Simulation summary

crystal & symmetry & case & expt. & method & remark & result \\
\hline
orthorhombic ordered Ge0.5Si0.5O2 & Cmmm & - & - & SevenNet-0+D3(BJ) (machine-learned potential) & - & volume per atom 9 Å^3/atom \\
tetragonal InAuCs2Br6 & I4/mmm & - & - & DFT (PBE) & - & formation energy from the elements -1.2 eV/atom \\
cubic perovskite PbSnO3 & Pm-3m & - & - & BLYP & - & lowest zone-centre optic mode frequency (negative when imaginary) -115.9 cm-1 \\
trigonal AlTi3HfN3 & P-3m1 & +2.4% [0001] uniaxial strain & - & DFT-LDA & - & volume per atom 12 Å^3/atom \\
beta-quartz SiO2 & - & (10-10) plane strained biaxially by -2% & unstrained SiO2 (P6222): volume 13.23 Å³/atom (diffraction) & BKS (force field) & - & volume per atom 14 Å^3/atom \\
LiMg14Zr & Amm2 & - & - & r2SCAN meta-GGA & - & electronic density of states near the Fermi level (within about 0.4 eV) 0.465 states/eV per atom \\
wurtzite GaN & P63mc & - & bulk modulus 210 GPa (wurtzite, Brillouin scattering) & DFT (PBEsol) & - & B0 193 GPa \\
monoclinic GeSi2O6 & C2 & - & - & DFT (PBEsol) & - & d_min(Ge–first shell) 1.739 Å; maximum first-shell bond length around germanium 1.742 Å \\
tetragonal Ni2BaGe2 & I4/mmm & - & - & DFT (PBEsol) & - & formation energy from the elements -0.5 eV/atom \\
rhombohedral ordered Ga0.5Al0.5N & R3m & - & - & DFT (PBE) & - & cell parameter a 3.164 Å; lattice constant c 15.50 Å; density 4.622 g/cm3; average nearest-neighbour interatomic distance 1.918 Å; d_min(Ga–first shell) 1.954 Å; maximum first-shell bond length around gallium 1.980 Å \\
rhombohedral MoTaB2 & R-3m & - & - & MACE-MPA-0 (machine-learned potential) & - & formation energy from the elements -0.5 eV/atom \\
orthorhombic In4Sb3Bi & Pmm2 & - & - & DFT (PBEsol) & - & volume per atom 35 Å^3/atom \\
B8 BeTe & - & - & - & WC & doubtful: it includes the strain energy of another functional's geometry & energy relative to wurtzite 431.3 meV atom⁻¹ \\
hcp Ag & P63/mmc & - & a = 2.93, c = 4.79 Å (diffraction); Ag (phase not stated): density 10.5 g/cm³ (293 K, cubic) & DFT (PBEsol) & - & density 10.73 g/cm3; average nearest-neighbour interatomic distance 2.868 Å; cell parameter a 2.870 Å; lattice constant c 4.681 Å; mean distance d_avg of the 12 nearest atoms from the Ag site 2.869 Å \\
Al4TeSeS2 & P3m1 & - & - & PBE+D3(BJ) & - & theoretical band gap Eg 0.4 eV \\
LiCrAsCl & P3m1 & - & - & PBEsol+U & - & volume per atom 18 Å^3/atom \\